Simulation summary

Formula  Symmetry  System  Functional  Remark  Result  lab value
BaLa2ZnO5  I4/mcm  -  revPBE  -  theoretical least direct gap 3.47 eV  -
cobalt difluoride (CoF2)  #136  -  r²SCANh  in its own antiferromagnetic order  magnetic moment 0.0 μB per atom  -
W10O29  P2/m  -  revPBE  -  magnetic moment 0.0 μB per atom  -
L12 Pd3Sn  Pm-3m  -  r2SCAN  -  lattice constant a 4.002 Å  a = 3.978 Å (ordered Cu3Au type)
erbium disilicide (ErSi2)  #191  -  r2SCAN  -  lattice constant a 4.053 Å; lattice constant c 3.898 Å  a = 3.799, c = 4.089 Å (AlB2 type)
MnNi  #123  -  revPBE+D3  -  formation energy -0.2 eV per atom  -
Ti3GeC2 MAX phase  -  -  r²SCAN0  -  lattice constant a 3.067 Å; lattice constant c 17.713 Å  a = 3.077, c = 17.76 Å (Ti3SiC2 type)
chalcopyrite zinc silicon diphosphide  #122  -  HSE06+D3  -  theoretical band gap 1.9 eV  band gap = 2.1 eV (chalcopyrite, earlier experiments on single crystals)
alpha-MoO3  Pnma  -  r2SCAN  -  lattice constant a 14.433 Å; lattice constant b 3.674 Å; lattice constant c 3.922 Å  a = 3.97, b = 13.86, c = 3.71 Å (orthorhombic alpha, Pbnm setting, X-ray diffraction, on the paper's own axes)
tetragonal Na3PS4  P-421c  -  r²SCAN+D4  -  theoretical least direct gap 2.65 eV  band gap = 4.05 eV (powder, UV-vis diffuse reflectance)
ZrGeTe4  #36  -  vdW-DF3-opt2  -  formation energy -0.5 eV per atom  -
chromium heminitride (Cr2N)  #162  -  r²SCAN0  in its own antiferromagnetic order  magnetic moment 0.0 μB per atom  -
praseodymium orthoaluminate (PrAlO3)  #167  -  vdW-DF-cx  -  formation energy -3.4 eV per atom  -
C14 TaFe2  -  -  PBEsol  -  formation energy -0.3 eV per atom  formation enthalpy = -13.8 kcal/mol, or -0.199 eV/atom (298 K)
tongbaite (trichromium dicarbide)  -  -  rev-vdW-DF2  -  spin moment of Cr 0.00 μB; spin moment of C 0.00 μB  -
YNiC2  Amm2  -  LAK  -  longitudinal speed of sound 7.09 km/s; transverse speed of sound 4.15 km/s; Debye temperature 586 K  YNiC2 (Cm): Debye temperature = 620 K (polycrystal, calorimetric, relaxation calorimetry)
CaFeSi2O6  C2/c  -  r²SCAN+D3  -  lattice constant a 9.819 Å; lattice constant b 8.946 Å; lattice constant c 5.213 Å; cell angle β 104.22 degrees  a = 9.845, b = 9.029, c = 5.245 Å (single crystal, 298 K, single-crystal X-ray diffraction, on the paper's own axes)
rock-salt SmTe  Fm-3m  4f electrons in the valence  PBEsol  -  isotropic shear modulus 26.3 GPa; isotropic Young's modulus 65.4 GPa; isotropic Poisson's ratio 0.241; elastic constant C11 120 GPa; elastic constant C12 3.0 GPa; elastic constant C13 3.0 GPa  -
brucite magnesium dihydroxide  -  -  optB88-vdW  -  volume 8 Å³ per atom  volume = 8.20 Å³/atom (diffraction)
copper(II) oxysulfate (Cu2O(SO4))  #12  -  rVV10  -  lattice constant a 9.421 Å; lattice constant b 6.407 Å; lattice constant c 7.691 Å; cell angle β 122.01 degrees  a = 9.355, b = 6.312, c = 7.628 Å (monoclinic dolerophanite, C2/m setting, x-ray diffraction, on the paper's own axes)
uranium diarsenide (UAs2)  #129  -  LAK  -  volume 23 Å³ per atom  volume = 21.15 Å³/atom (diffraction)
spinel zinc chromite  -  -  PBEsol+U, on the crystal relaxed again in that  -  highest phonon at Γ with LO-TO splitting 689 cm⁻¹  -
NaYbP2S6  #2  -  r²SCAN+rVV10  -  volume 22 Å³ per atom  -
chalcopyrite CuInSe2  I-42d  -  BEEF-vdW  -  isotropic shear modulus 20.0 GPa; isotropic Young's modulus 52.6 GPa; isotropic Poisson's ratio 0.319; elastic constant C11 63.9 GPa; elastic constant C12 40.3 GPa; elastic constant C13 40.5 GPa  shear modulus = 21.81 GPa (polycrystal, 295 K, from pulse-echo speeds of sound), Young's modulus = 68.8 GPa (chalcopyrite, ultrasound), Poisson's ratio = 0.35 (polycrystal, 295 K, from pulse-echo speeds of sound)
aluminium bromide (AlBr3)  #14  -  LAK  -  lattice constant a 7.560 Å; lattice constant b 6.922 Å; lattice constant c 10.144 Å; cell angle β 97.01 degrees  -
A15 Nb3Au  -  -  rev-vdW-DF2  -  spin moment of Nb 0.00 μB  -
WB4  P63/mmc  -  optB88-vdW  -  formation energy -0.2 eV per atom  -
L12-ordered Fe3Pt  -  -  PBEsol  -  volume 12 Å³ per atom  volume = 12.97 Å³/atom (diffraction)
Ce7Ni3  #186  -  rev-vdW-DF2  -  spin moment of Ce 0.00 μB  -
rock salt potassium iodide  -  -  r²SCAN+D3  -  longitudinal speed of sound 2.69 km/s; transverse speed of sound 1.49 km/s; Debye temperature 133 K  longitudinal speed of sound = 2.57 km/s (298 K), transverse speed of sound = 1.387 km/s (rock salt, single crystal, 298 K, Hill average of single-crystal constants, ultrasonic pulse), Debye temperature = 130.8 K (NaCl structure, from elastic constants, near 0 K)
disodium tungstate (Na2WO4)  #227  -  HSE06, corrected for spin-orbit coupling  -  theoretical band gap 6.7 eV  -
zinc indium telluride (ZnIn2Te4)  #82  -  HSE06+D3  -  lattice constant a 6.060 Å; lattice constant c 12.159 Å  a = 6.122, c = 12.24 Å (defect chalcopyrite, 298 K)